Calculated properties

YIr [P63/mmc] by optB88-vdW => atomic volume 23 Å³/atom; vs experimental value: YIr (Pm-3m): volume 19.65 Å³/atom (diffraction)